Computed values

## monoclinic ordered BiTa0.5Nb0.5O4 (P2, monoclinic)
optPBE-vdW results
volume per atom: 14 A^3/atom

## cubic Ca2TiSnO6 (Fm-3m, cubic)
HISS results
arithmetic mean of the Voigt and Reuss shear moduli: 94.24 GPa
VRH-averaged elastic modulus E: 244.2 GPa
elastic stiffness c11: 371.3 GPa
elastic stiffness c12: 112.8 GPa
elastic stiffness c44: 76.14 GPa
highest Γ-point phonon frequency of the simulation cell: 933.8 cm^-1

## orthorhombic MgCdZn4Se6 (Pmm2, orthorhombic)
PET-OMat-S+D3(BJ) (machine-learned potential) results
arithmetic mean of the Voigt and Reuss shear moduli: 21.94 GPa
VRH-averaged elastic modulus E: 58.37 GPa
ν (Hill average): 0.331
polycrystalline longitudinal elastic wave velocity v_l: 4.163 km/s
shear sound speed (polycrystalline): 2.095 km/s
θ_D from elastic constants: 242.0 K

## h-MgO, (11-20)-plane biaxial strain: +0.75%
TPSSh results
theoretical energy band gap: 4.3 eV
experiment: unstrained MgO (Fm-3m): band gap 7.8 eV